formula	space group	case	theory	calculated band gap [eV]	experiment
Zn6TiO8	No. 225	-	DSH	4.36	-
MoWAl	No. 63	-	r²SCAN+SOC	0.00	-
Ti2PtPd	No. 123	-	HISS	0.00	-
SrPbP	P4/nmm	at 4.5 GPa	HSE06	0.00	-
Ra2TlTaO6	No. 225	-	HSE06	3.70	-
SrBaSSe	No. 160	-	revM11	7.69	-
TiCu5	Cmmm	-	HISS	0.00	-
BiNbO4	No. 15	-	DSH+SOC	3.95	BiNbO4 (phase not stated): band gap 2.6 eV
MnOsAl	No. 129	-1% axial strain in the [100] direction	r²SCAN	0.00	-
Mg2CdHgSe4	Pm	+1.5% biaxial strain in the (100) plane, other dimensions held	HSE06	1.71	-
Sn2TiO4	No. 164	-	r²SCAN	1.93	Sn2TiO4 (P42/mbc): band gap 1.5 eV (powder, surface photovoltage spectroscopy)
Ba3In2O6	No. 139	+2% axial strain in the [110] direction	r²SCAN	1.30	unstrained Ba3In2O6 (tetragonal, I4/mmm): band gap 2.8 eV (powder)
Ca3CoC4	No. 12	+0.5% biaxial strain parallel to (100)	HSE06	0.00	-
PtNi5	No. 187	-	HSEsol	0.00	-
Sc3CoIn2	No. 123	+2.4% biaxial strain parallel to (110)	HSE06	0.00	-
GaAl3AsSb3	No. 156	+1.2% axial strain in the [0001] direction	revM06	1.65	-
Zn2GeSiAs4	No. 82	-	PBE0	2.12	-
ZrPtGe	No. 189	-	LDA	0.00	-
Hf2CuIn	No. 123	-	HSE06	0.00	-
Al2Ir	No. 47	-	HSE06	0.00	-
Y3FeSb	No. 221	-	HSE06	0.00	-
Cd2MnI5Cl	Cm	+3% uniaxial strain along [100], other dimensions held	r²SCAN+rVV10	2.18	-
Sc4CuAg3	Im-3m	-	PBEsol	0.00	-
Mg6S2Te3Se	Cm	-	B3LYP	2.86	-
BaTe	P63/mmc	at 1.5 GPa	DD-r²SCANH	2.96	-
Tl4GeSb2Te	No. 121	-	PBEsol	0.00	-
TiAl2Si	No. 139	-	r²SCAN	0.00	-
Sc2GaAlN4	No. 123	under 2.5 GPa pressure	M08-HX	4.77	-
In4Al2PSb5	No. 156	-	OFR2	0.00	-
Cd2HgSeTe2	No. 8	[001]–[010] shear strain: +1.12%	LDA	0.00	-
Fr2MnI6	No. 225	-	HSE06	0.30	-
Ti2C	No. 164	-	HISS	0.00	-